Simulation summary

Crystal & Space group & System & experiment & Theory & Remark & Result \\
\hline
chalcopyrite MgSiAs$_{2}$ & - & - & band gap = 1.83 eV & HSE06 & - & calculated minimum direct energy gap 1.78 eV \\
Tm₆CoBi₂ & P-62m, no. 189 & - & - & PBEsol & - & E$_{f}$ -0.50 eV per atom \\
Sn$_{2}$ZnCaAs$_{4}$ & I$\bar{4}$ & - & - & r²SCAN+rVV10 & - & Debye-averaged speed of sound 1.94 km/s; maximum sound velocity over all directions 4.04 km/s; lowest elastic wave velocity along any direction 1.45 km/s; polycrystalline acoustic impedance 18.5 MRayl; Cahill's glass limit of the phonon thermal conductivity at 300 K 0.42 W/(m·K) \\
In$_{2}$Bi$_{4}$S$_{9}$ & P$\bar{3}$c1 & - & - & r²SCAN+rVV10 & - & modulus of elasticity in shear 21 GPa; modulus of elasticity in tension 57 GPa \\
cubic perovskite BiBaO$_{3}$ & - & - & - & r²SCAN, with independent particles & - & extinction coefficient k of the film at 365 nm 0.45; film refractive index at 365 nm 1.99 \\
In$_{2}$Sr$_{3}$Ge & Cmcm & (041) face & - & r²SCAN+rVV10 & - & work function Φ 2.93 eV \\
InCd$_{2}$AgS$_{4}$ & Cm & - & - & HSE06 & - & calculated electronic band gap 1.26 eV \\
Sn$_{3}$AuNa$_{2}$ & P6$_{3}$/mmc & - & - & r²SCAN, with independent particles & - & extinction coefficient k of the film at 193 nm 1.76; film refractive index at 193 nm 0.68; thickness giving an optical density (OD) of 3 at a wavelength of 193 nm 66 nm \\
SrSiO3 & P-1 & - & - & AMSET (on r²SCAN's bands) & - & μ$_{e}$ in the photodiode 25.4 cm² V⁻¹ s⁻¹; hole mobility in the photodiode 0.5 cm² V⁻¹ s⁻¹ \\
ScCuSrS$_{3}$ & Cmcm & temperature: 300, mass of: Sr, mass: 137.3 & - & Boltzmann equation in the hybrid HSE06, with Sr's mass set to 137.3 & - & relative coherence contribution to the lattice thermal conductivity at 300 K (BTE, HSE06, mass of one element modified) 7.08 %; 4ph share of the total scattering rate of heat-carrying phonons at 300 K (HSE06 phonon BTE, mass substitution on one element) 10.7 %; 50% heat accumulation mean free path Λ$_{50}$ at 300 K from the Boltzmann transport equation (HSE06, mass substitution on one element) 13.3 nm; a-axis phonon thermal conductivity κ$_{ph}$ at T = 300 K from HSE06 Boltzmann transport with one element's mass artificially changed 3.85 W/(m·K); lattice thermal conductivity along the b axis at 300 K from the Boltzmann transport equation in HSE06 with the atomic mass of one element changed 2.01 W/(m·K); κ$_{ph}$ parallel to c at 300 K from the Peierls–Boltzmann equation at the HSE06 level, with one element assigned a different mass 1.82 W/(m·K) \\
Pt$_{5}$MgP & P4/mmm & (001) face & - & r2SCAN & - & surface energy per unit area 1.39 J/m² \\
Ge$_{2}$Te$_{3}$ & P$\bar{3}$1m & - & - & Boltzmann equation in r²SCAN+rVV10 & without scattering by electrons & ratio of largest to smallest principal lattice thermal conductivity at 300 K from the phonon Boltzmann equation at the r²SCAN level 2.51; vdW-corrected r2SCAN phonon thermal conductivity κ$_{ph}$ in the direction of poorest heat conduction at 300 K 0.95 W/(m·K) \\